rhombohedral silver hexafluoroantimonate (R-3)
functional: DFT (PBEsol)
remark: without LO-TO splitting
top zone-centre optical mode: 593 1/cm

tetragonal AgZnVO4 (I-4), (100) in-plane biaxial strain of +1.6%
functional: SevenNet-0 (machine-learned potential)
remark: without LO-TO splitting
top zone-centre optical mode: 798 1/cm

orthorhombic TaW3 (Immm), (001) in-plane biaxial strain of -1%
functional: HSE06 hybrid DFT
remark: without LO-TO splitting
top zone-centre optical mode: 230 1/cm

monoclinic Al6P3SbAs2 (Cm)
functional: MACE-MPA-0 (machine-learned potential)
remark: without LO-TO splitting
top zone-centre optical mode: 403 1/cm

trigonal AgC2N3 (P3121)
functional: r2SCAN meta-GGA
remark: without LO-TO splitting
top zone-centre optical mode: 2391 1/cm

cubic boron arsenide (F-43m)
functional: GFN1-xTB (tight binding)
remark: without LO-TO splitting
top zone-centre optical mode: 703 1/cm
expt.: highest zone-centre phonon 698 cm⁻¹ (zinc blende, single crystal, 294 K, Raman spectroscopy)

CaScAg2Pb2 (P-3m1), on the lattice of CaScCu2Pb2
functional: r2SCAN meta-GGA
remark: without LO-TO splitting
top zone-centre optical mode: 229 1/cm

Sc2RuNi (P4/mmm), at 5 GPa
functional: r2SCAN meta-GGA
remark: without LO-TO splitting
top zone-centre optical mode: 336 1/cm

cubic Cu3Ni (Pm-3m)
functional: DFT (PBEsol)
remark: without LO-TO splitting
top zone-centre optical mode: 278 1/cm

hexagonal BaPt3Ni2 (P6/mmm)
functional: DFT-LDA
remark: without LO-TO splitting
top zone-centre optical mode: 271 1/cm

tetragonal KLi2SbS4 (I-42m)
functional: r2SCAN meta-GGA
remark: without LO-TO splitting
top zone-centre optical mode: 383 1/cm

SrGeSn2O6 (Imm2)
functional: SevenNet-0+D3(BJ) (machine-learned potential)
remark: without LO-TO splitting
top zone-centre optical mode: 732 1/cm

orthorhombic lanthanum lutetium oxide (Pnma)
functional: DFT (PBEsol)
remark: without LO-TO splitting
top zone-centre optical mode: 624 1/cm

trigonal LiRhS2 (P-3m1)
functional: DFT (PBEsol)
remark: without LO-TO splitting
top zone-centre optical mode: 331 1/cm

rhombohedral WRu3Ge4 (R3)
functional: HSE06 hybrid DFT
remark: without LO-TO splitting
top zone-centre optical mode: 303 1/cm

orthorhombic strontium trisulfide (Aea2)
functional: HSE06 hybrid DFT
remark: without LO-TO splitting
top zone-centre optical mode: 513 1/cm

tetragonal Ti2SiPTe2 (P-4m2)
functional: HSE06+D3(BJ)
remark: without LO-TO splitting
top zone-centre optical mode: 420 1/cm

rhombohedral Rb4HgP2 (R-3m)
functional: PET-OMAD-S (machine-learned potential)
remark: without LO-TO splitting
top zone-centre optical mode: 326 1/cm

cubic ScZrW4 (F-43m), (111) in-plane biaxial strain of -2.25%
functional: DFT (PBEsol)
remark: without LO-TO splitting
top zone-centre optical mode: 278 1/cm

tetragonal Y2ZrN3 (I4/mmm)
functional: HSE06 hybrid DFT
remark: without LO-TO splitting
top zone-centre optical mode: 561 1/cm

monoclinic In3Ga2P2Sb3 (C2)
functional: PET-MAD-S 1.6 (machine-learned potential)
remark: without LO-TO splitting
top zone-centre optical mode: 328 1/cm

Fr2TlScCl6 (Fm-3m)
functional: HSE06 hybrid DFT
remark: without LO-TO splitting
top zone-centre optical mode: 285 1/cm

trigonal InGaN2 (P3m1), pressurized to 3 GPa
functional: r2SCAN meta-GGA
remark: without LO-TO splitting
top zone-centre optical mode: 678 1/cm

trigonal ZrVCSi (P-3m1)
functional: DFT (PBEsol)
remark: without LO-TO splitting
top zone-centre optical mode: 626 1/cm